Q: What does DFT (r2SCAN) give for tetragonal CaCu6Si2 [P4/mmm]?
A: The density is 6.27 g/cm³, the energy above competing phases is 27 meV/atom, the cohesive energy is 4.08 eV/atom and the states at Fermi level is 0.27 per eV per atom.

Q: What does r2SCAN+rVV10 give for triclinic Pb15RhTe24 [P1]?
A: The net moment is 0.0 μB/atom.

Task: estimate the DFT (r2SCAN) result for Sc2HfN2 [R-3m].
Answer: density 6.95 g/cm³, energy above competing phases 81 meV/atom, cohesive energy 6.48 eV/atom and states at Fermi level 0.37 per eV per atom

Task: estimate the DFT (r2SCAN) result for monoclinic YBi15O24 [Pm].
Answer: depth of the self-trapped hole's level 1.37 eV

In the lab, NiCr2O4 (phase not stated) shows a formation enthalpy of -1374.1 kJ/mol (298 K).
Task: estimate the DFT (r2SCAN) result for tetragonal NiCr2O4 [I41md].
Answer: energy of formation -2.1 eV/atom

Task: estimate the r2SCAN+rVV10 result for monoclinic Nb2Te3 (100) [C2/m].
Answer: surface energy 0.2 J/m2

Task: estimate the DFT (r2SCAN) result for tetragonal FeZn [P4/nmm].
Answer: density 7.86 g/cm³, energy above competing phases 48 meV/atom, cohesive energy 3.03 eV/atom and states at Fermi level 0.45 per eV per atom

Q: What does r2SCAN+rVV10 give for tetragonal ordered InSb0.5P0.5 [P-4m2]?
A: The energy of formation is -0.2 eV/atom.

Q: What does r2SCAN+rVV10 give for orthorhombic CrTeCl [Pmmn]?
A: The energy of formation is -0.9 eV/atom.

Task: estimate the DFT (r2SCAN) result for tetragonal ordered Hf0.75Ti0.25O2 [I-42m].
Answer: theoretical least direct gap 4.03 eV

Q: What does DFT (r2SCAN) give for Tl2Ba3O6 [I4/mmm]?
A: The net moment is 0.0 μB/atom.

Q: What does DFT (r2SCAN) give for Ni6O7 [P-1]?
A: The flatness of the equilibrium shape is 1.11, the share of the equilibrium shape on its main form of face is 36 % and the sphericity of the equilibrium shape is 0.82.

Task: estimate the an optimally tuned hybrid with spin-orbit coupling result for thortveitite-type Y2Si2O7.
Answer: theoretical band gap 8.1 eV

Task: estimate the r2SCAN+U result for triclinic Ba8CaNi7F32 [P1] (remark: the magnetic order is undecided).
Answer: largest atomic moment 1.74 μB, magnetisation 0.03 T and lead of parallel spins over the best other order -24 meV per magnetic atom

Q: What does RPBE give for the (110) surface of Ni2TaGa [Fm-3m]?
A: The adsorption energy of whole NH3 in RPBE is -1.10 eV.

Q: What does r2SCAN+rVV10 give for orthorhombic BiInTe [Pnma] (temperature: 500, phases: crystal)?
A: The volume of the crystal at 500 K, by ab initio dynamics is 35.06 Å³ per atom.

Q: What does DFT (r2SCAN) give for the (100) surface of MgCu3Au4 [I4/mmm]?
A: The work function is 4.6 eV.

Q: What does DFT (r2SCAN) give for tetragonal Hf2NbTl [P4/mmm]?
A: The elongation of the equilibrium shape is 1, the flatness of the equilibrium shape is 1.189, the share of the equilibrium shape on its main form of face is 28 %, the mean surface energy of the equilibrium shape is 1.73 J/m², the formation energy of a 5 nm particle is 0.241 eV per atom and the sphericity of the equilibrium shape is 0.94.

Q: What does DFT (r2SCAN) give for orthorhombic BaGe [Cmcm]?
A: The energy of formation is -0.7 eV/atom.

When Cu6SnWS8 (kiddcreekite, cubic, F-43m) is measured, the density is 4.934 g/cm³ (calculated from X-ray cell).
Task: estimate the hybrid DFT (HSE06) result for tetragonal Cu6SnWS8 [P-4m2].
Answer: theoretical band gap with spin-orbit coupling 0.73 eV, density 5.06 g/cm³ and energy above competing phases 77 meV/atom

Q: What does DFT (r2SCAN) give for LaCoGe [P4/nmm]?
A: The density is 7.07 g/cm³, the energy above competing phases is 37 meV/atom, the cohesive energy is 4.78 eV/atom and the states at Fermi level is 0.43 per eV per atom.

Task: estimate the r2SCAN+rVV10 result for orthorhombic BPS4 (010) [I222].
Answer: surface energy 0.1 J/m2

In the lab, SrV4O9 (P4/n) shows a volume of 13.19 Å³/atom (diffraction).
Q: What does hybrid DFT (HSE06) give for tetragonal SrV4O9 [P4/n]?
A: The volume is 14 Å³/atom.

Q: What does r2SCAN+rVV10 give for ferroelectric perovskite CdTiO3 (010) [Pna21]?
A: The ionization energy is 6.8 eV.